First-principles data

Crystal; Space group; Case; Theory; Result; measured
LiNiVF7; C2; element: Li; r2SCAN+U; "average binding energy of the Li atoms 5.23 eV atom⁻¹; average potential vs. Li metal for complete Li removal 5.23 V; relative volume increase over the lattice with all lithium extracted -1.5 %; ΔE vs. competing phases (all Li extracted) 54 meV/atom; average voltage for full Li extraction 5.23 V"; -
cubic IrSi; P213, cubic; -; r²SCAN; magnetization M 0.00 Bohr magnetons per atom; -
monoclinic CoF4Li; P21/c, monoclinic; element: Li; r2SCAN+U; "average binding energy of the Li atoms 6.66 eV atom⁻¹; average potential vs. Li metal for complete Li removal 6.66 V; relative volume increase over the lattice with all lithium extracted 4.4 %; ΔE vs. competing phases (all Li extracted) 14 meV/atom"; -
tetragonal Cu2Y3; P4/mbm, tetragonal; -; GGA-PBE; "density ρ 5.54 g cm⁻³; E_hull (compound itself excluded from the hull) 52 meV/atom; atomization energy per atom 4.09 eV atom⁻¹; DOS at EF 1.48 per eV per atom"; -
monoclinic GaS; C2/m, monoclinic; -; HSE; calculated VBM–CBM gap 2.75 eV; GaS (P63/mmc): band gap = 2.5 eV
Li2ZnSi; P63/mmc; -; r²SCAN; "elastic shear modulus 46 GPa; elastic modulus (E) 105 GPa"; -
monoclinic CsGaSnTe4; C2/c, monoclinic; -; r2SCAN+rVV10; mean atomic volume 44.0 Å3/atom; -
rhombohedral BeNbNi2; R-3m, rhombohedral; -; r²SCAN; magnetization M 0.00 Bohr magnetons per atom; -
CH2I2; Fmm2; -; r2SCAN+D4; E_f 0.07 eV atom⁻¹; -
triclinic In2Ni7O26Si8; P1, triclinic; -; r²SCAN; "density ρ 4.86 g cm⁻³; E_hull (compound itself excluded from the hull) 51 meV/atom; atomization energy per atom 5.69 eV atom⁻¹"; -
cubic Cs2GeI6Sn; Fm-3m, cubic; -; HSE; calculated VBM–CBM gap 0.75 eV; Cs2GeI6Sn (alloy, R3m): band gap = 1.5 eV (film, optical absorption)
orthorhombic Mg3Pt3Sn2Sr; Cmcm, orthorhombic; -; GGA-PBE; magnetization M 0.00 Bohr magnetons per atom; -
monoclinic MgCl2·H2O; P21, monoclinic; -; rev-vdW-DF2; mean atomic volume 15.1 Å3/atom; -
triclinic Be2GdLaO5; P-1, triclinic; -; r²SCAN; "density ρ 6.62 g cm⁻³; E_hull (compound itself excluded from the hull) 45 meV/atom; atomization energy per atom 6.64 eV atom⁻¹"; -
trigonal Mn5S8; P-3m1, trigonal; -; r²SCAN; calculated VBM–CBM gap 0.00 eV; -
MgMnTeO6; P312; -; r2SCAN+U; mean atomic volume 10.8 Å3/atom; -
tetragonal As2CuMn2Na; P4/nmm, tetragonal; -; r²SCAN; "maximum local moment m_max 3.94 Bohr magnetons; magnetization 0.00 T; energy of the lowest non-ferromagnetic order relative to the ferromagnetic state -399 meV per magnetic atom"; -
tetragonal ordered PtSe0.5S0.5; P-4m2, tetragonal; -; r²SCAN; "density ρ 10.34 g cm⁻³; E_hull (compound itself excluded from the hull) 23 meV/atom; atomization energy per atom 4.66 eV atom⁻¹"; -
tetragonal FeO4Sb; I41md, tetragonal; start: HSE06; DFT (HSE06); Eg (HSE06 starting point for G₀W₀) 2.78 eV; -
orthorhombic LiNi2O8P2; Amm2, orthorhombic; -; r²SCAN; "density ρ 4.09 g cm⁻³; atomization energy per atom 5.08 eV atom⁻¹; DOS at EF 0.344 per eV per atom"; -
monoclinic Ba2Cl7Gd; P21/c, monoclinic; -; r2SCAN+rVV10; mean atomic volume 27.7 Å3/atom; -
orthorhombic MgMoO6Te; P21212, orthorhombic; -; r²SCAN; "density ρ 4.80 g cm⁻³; E_hull (compound itself excluded from the hull) 6 meV/atom; atomization energy per atom 4.96 eV atom⁻¹"; -
tetragonal PdPu2Ru; P4/mmm, tetragonal; -; GGA-PBE; E_f -0.28 eV atom⁻¹; -
rhombohedral LiO3Tc; R3c, rhombohedral; -; r²SCAN; E_f -1.81 eV atom⁻¹; -
monoclinic Cs4F6Sn; Cm, monoclinic; -; DD-r2SCANH with spin-orbit coupling; lowest direct band-to-band transition energy minus band gap in DD-r2SCANH 0.46 eV; -
orthorhombic Cl8Cu2K5; Immm, orthorhombic; -; r2SCAN+rVV10; mean atomic volume 29.7 Å3/atom; -
monoclinic AlCaSi; C2/m, monoclinic; -; r²SCAN; mean atomic volume 23.6 Å3/atom; -
Sc4FeOsTl2; P4/mmm; no spin; r²SCAN; E_f -0.31 eV atom⁻¹; -
tetragonal AuBaGe2Si; I4mm, tetragonal; -; r²SCAN; calculated VBM–CBM gap 0.00 eV; -
orthorhombic ordered MgTe0.5S0.5; Pna21, orthorhombic; -; GGA-PBE; E_f -1.14 eV atom⁻¹; -
Rb3BiF6; Fm-3m; -; GGA-PBE; mean atomic volume 24.2 Å3/atom; -
monoclinic Hg2O; C2/c, monoclinic; -; r2SCAN+rVV10; mean atomic volume 19.3 Å3/atom; -